According to r2SCAN-L, IrRe3 [Pm-3m] has a mean density of states in a window of roughly ±0.2 eV centred on EF of 0.776 states/eV per atom and an average vF of 5.352 10⁵ m/s.

According to MN15-L, Nb2CuCS2 [#156] (P = 7.5 GPa) has a mean density of states in a window of roughly ±0.2 eV centred on EF of 0.243 states/eV per atom.

At the GGA-PBEsol level, YCoAl2 [#63] (uniaxial strain ∥ [100]: +1.5%) shows a mean density of states in a window of roughly ±0.2 eV centred on EF of 0.762 states/eV per atom, a total energy per atom referenced to zero strain of 1.187 meV/atom and a σ_uniaxial (tensile > 0) of 1.533 GPa.

At the HISS+SOC level, A15 triniobium germanide ([001] axis strained by +3%, remaining dimensions unchanged) shows a mean density of states in a window of roughly ±0.2 eV centred on EF of 0.772 states/eV per atom.

At the GGA-PBEsol level, Pb3Ge7 [#160] shows a mean density of states in a window of roughly ±0.2 eV centred on EF of 0.298 states/eV per atom.

According to rVV10, SnZnSe2 [#186] (fixed SnZnS2 cell) has a mean density of states in a window of roughly ±0.2 eV centred on EF of 0.059 states/eV per atom.

At the rVV10 level, ZrTiSe2Te2 [P3m1] shows a mean density of states in a window of roughly ±0.2 eV centred on EF of 0.381 states/eV per atom, a G_VRH of 19.49 GPa, an E_Hill of 48.68 GPa, a C11 of 81.59 GPa, a C12 of 20.70 GPa and a C13 of 14.06 GPa.

According to HSE06, ordered Hf0.5Zr0.5C [#59] has a mean density of states in a window of roughly ±0.2 eV centred on EF of 0.086 states/eV per atom.

According to r²SCAN, LaPdInGa2 [#119] (fixed LaPdHgGa2 cell) has a mean density of states in a window of roughly ±0.2 eV centred on EF of 0.384 states/eV per atom.

According to r²SCAN, ZrGaAl2 [#139] (P = 5 GPa) has a mean density of states in a window of roughly ±0.2 eV centred on EF of 0.281 states/eV per atom and an average vF of 7.305 10⁵ m/s.

According to r2SCAN+SOC, ZnRu2B2 [P4/mbm] has a mean density of states in a window of roughly ±0.2 eV centred on EF of 0.353 states/eV per atom.

At the HISS level, ordered In0.5Al0.5Bi [#59] shows a mean density of states in a window of roughly ±0.2 eV centred on EF of 0.340 states/eV per atom.

At the LAK level, C15 NbCr2 shows a mean density of states in a window of roughly ±0.2 eV centred on EF of 0.926 states/eV per atom.

At the HISS level, IrPd [#166] shows a mean density of states in a window of roughly ±0.2 eV centred on EF of 0.721 states/eV per atom and an average vF of 7.162 10⁵ m/s.

At the HISS level, Ir2Zn3 [#166] shows a mean density of states in a window of roughly ±0.2 eV centred on EF of 0.578 states/eV per atom.

At the r2SCAN+rVV10 level, FePdCu2 [#99] shows a mean density of states in a window of roughly ±0.2 eV centred on EF of 0.485 states/eV per atom, an average vF of 5.129 10⁵ m/s, a spin polarization P close to the Fermi level of -44.50 % and a maximum spin magnetic moment on a single atom of 3.166 μB.

At the HSE06 level, WSn [#191] shows a mean density of states in a window of roughly ±0.2 eV centred on EF of 0.394 states/eV per atom.

At the SOGGA11 level, delta′-Ti2N [I41/amd] (-2% biaxial strain in the (100) plane) shows a mean density of states in a window of roughly ±0.2 eV centred on EF of 0.454 states/eV per atom, a total energy per atom referenced to zero strain of 12.48 meV/atom and an average in-plane stress (tensile positive) of -7.562 GPa.

According to BLYP, YPd2Zn [#225] has a mean density of states in a window of roughly ±0.2 eV centred on EF of 0.501 states/eV per atom and an average vF of 7.197 10⁵ m/s.

At the r2SCAN+SOC level, KAgBiCl6 [#5] (remark: doubtful: the average over energy may be far from the value at the Fermi level itself, and can even change the other way) shows a mean density of states in a window of roughly ±0.2 eV centred on EF of 0.603 states/eV per atom.

According to GGA-PBEsol, Y2AuPd [#225] has a mean density of states in a window of roughly ±0.2 eV centred on EF of 0.710 states/eV per atom, an average vF of 5.318 10⁵ m/s, a G_VRH of 31.91 GPa, an E_Hill of 86.36 GPa, a C11 of 135.6 GPa and a C12 of 79.12 GPa.

According to OFR2, La2Pd2SnAs [P-6m2] (at 2 GPa) has a mean density of states in a window of roughly ±0.2 eV centred on EF of 0.485 states/eV per atom.

At the AM05 level, AlB2-type ZrB2 [P6/mmm] (-2.4% uniaxial strain along [1-100]) shows a mean density of states in a window of roughly ±0.2 eV centred on EF of 0.095 states/eV per atom.

At the HSE06 level, Al3Ru2 [#164] (fixed Al3Ni2 cell) shows a mean density of states in a window of roughly ±0.2 eV centred on EF of 0.185 states/eV per atom.

At the SCAN level, ReSSe [#164] shows a mean density of states in a window of roughly ±0.2 eV centred on EF of 0.597 states/eV per atom.

At the GGA-PBEsol level, D022 niobium trialuminide shows a mean density of states in a window of roughly ±0.2 eV centred on EF of 0.164 states/eV per atom and an average vF of 2.928 10⁵ m/s.

According to optPBE-vdW, FeRh3Al2 [P4/mmm] (+1.5% uniaxial strain along [100]) has a mean density of states in a window of roughly ±0.2 eV centred on EF of 0.566 states/eV per atom, a spin polarization P close to the Fermi level of -65.93 %, a maximum spin magnetic moment on a single atom of 3.134 μB, a total energy per atom referenced to zero strain of 1.609 meV/atom and a σ_uniaxial (tensile > 0) of 2.381 GPa.

At the LDA level, YRh3Al2 [#191] shows a mean density of states in a window of roughly ±0.2 eV centred on EF of 0.562 states/eV per atom.

At the HSE06 level, gamma′-trinickel aluminide [#221] (uniaxial strain ∥ [001]: +1%) shows a mean density of states in a window of roughly ±0.2 eV centred on EF of 0.218 states/eV per atom, a spin polarization P close to the Fermi level of 19.39 %, a maximum spin magnetic moment on a single atom of 0.526 μB, a total energy per atom referenced to zero strain of 0.405 meV/atom and a σ_uniaxial (tensile > 0) of 1.264 GPa. Measurements on unstrained Ni3Al (cubic Cu3Au type (L1_2), Pm-3m) find an ordered moment of 0.075 μB (for Ni, magnetisation).

At the LDA level, Pt3SSe2Te3 [#156] (uniaxial strain ∥ [1-100]: +2%) (remark: doubtful) shows a mean density of states in a window of roughly ±0.2 eV centred on EF of 0.350 states/eV per atom.

According to GGA-PBEsol, tantalum(II) oxide (TaO) [#129] (uniaxial strain ∥ [001]: -1.2%) has a mean density of states in a window of roughly ±0.2 eV centred on EF of 0.589 states/eV per atom, an average vF of 4.391 10⁵ m/s, a total energy per atom referenced to zero strain of 1.247 meV/atom and a σ_uniaxial (tensile > 0) of -3.406 GPa.

At the GGA-PBEsol level, CrFeCoSn [#216] shows a mean density of states in a window of roughly ±0.2 eV centred on EF of 0.840 states/eV per atom, an average vF of 1.396 10⁵ m/s, a spin polarization P close to the Fermi level of 93.18 %, a G_VRH of 59.69 GPa, an E_Hill of 163.2 GPa and a C11 of 236.0 GPa.